* GaN2Sc in R3m: HSE06+D3 computed lowest direct bandgap 3.89 eV, mass per unit volume 5.18 g/cm3, signed distance to the hull of all other phases (positive above) 342 meV per atom
* Hg4Se6Si in Cc: HSE06 computed lowest direct bandgap 0.73 eV
* wolframite-type O4ScTa: HSE06 computed lowest direct bandgap 5.83 eV
* InSbO4 in P-421m: HSE06 computed lowest direct bandgap 2.63 eV
* Ba3Bi5Mg6Sb in P3m1: HSE06 computed lowest direct bandgap 1.21 eV, mass per unit volume 5.64 g/cm3, signed distance to the hull of all other phases (positive above) 2 meV per atom
* cubic ZrO2 in Fm-3m: HSE06 computed lowest direct bandgap 5.40 eV [observed: ZrO2 (monoclinic, P21/c): smallest direct gap 5.3 eV (electron energy loss spectroscopy)]
* Li3O5Tc in P-1: HSE06 computed lowest direct bandgap 2.93 eV
* ClLaO4W in Pnma: HSE06 computed lowest direct bandgap 4.80 eV
* PbFCl-type ClOY: r²SCAN+rVV10 computed lowest direct bandgap 5.48 eV
* S5Sn2Tl2 in C2/c: HSE06 computed lowest direct bandgap 2.20 eV [observed: band gap 1.17 eV]
* AcMgI5 in P2/m: HSE06 computed lowest direct bandgap 2.78 eV
* NaTe2Y in R-3m: HSE06 computed lowest direct bandgap 2.97 eV
* K2NiF4-type CdCl4Cs2: HSE06 computed lowest direct bandgap 5.06 eV
* CeO6Th2 in I4/mmm: HSE06 computed lowest direct bandgap 3.44 eV
* AlBa2BiO6 in Fm-3m: HSE06 computed lowest direct bandgap 1.29 eV
* Be3I2Te2 in P-4m2: HSE06 computed lowest direct bandgap 2.94 eV
* CuNaSe in P4/nmm: HSE06 computed lowest direct bandgap 1.22 eV
* BaBiO2Br in P4/nmm: HSE06 computed lowest direct bandgap 2.92 eV
* Nd2O7Ti2 in Fd-3m: HSE06 (remark: 4f levels left out) computed lowest direct bandgap 4.47 eV
* Cl2Mo2S in Cmcm: HSE06 computed lowest direct bandgap 1.86 eV
* CuBTe2 in I-42d: HSE06 computed lowest direct bandgap 1.89 eV, mass per unit volume 6.32 g/cm3, signed distance to the hull of all other phases (positive above) 108 meV per atom
* ZnPdSb2F16 in P-1: HSE06 computed lowest direct bandgap 3.90 eV
* AsNThZn in R-3m: HSE06+D3 computed lowest direct bandgap 1.53 eV, mass per unit volume 8.73 g/cm3, signed distance to the hull of all other phases (positive above) 12 meV per atom
* Br2O7Si4 in C2: HSE06 computed lowest direct bandgap 6.55 eV
* Ge5O6F8 in C2/m: HSE06 computed lowest direct bandgap 4.71 eV
* Ca2CuAsF2 in P63/mmc: r2SCAN computed lowest direct bandgap 0.59 eV
* CaSc2Se4 in Pnma: HSE06 computed lowest direct bandgap 1.75 eV
* CsF4In in Cmcm: HSE06 computed lowest direct bandgap 6.81 eV
* alpha-Sr2V2O7 in P-1: HSE06 computed lowest direct bandgap 5.09 eV [observed: band gap 2.97 eV (powder, UV-visible absorption edge)]
* Ce4H7N7 in Cm: HSE06 computed lowest direct bandgap 2.61 eV
* CuInS4Sn thiospinel in Imma: HSE06 computed lowest direct bandgap 1.53 eV [observed: CuInS4Sn (I-4): band gap 1.4 eV (nanostructure, UV-vis absorption)]
* InORb in C2/m: HSE06 computed lowest direct bandgap 1.75 eV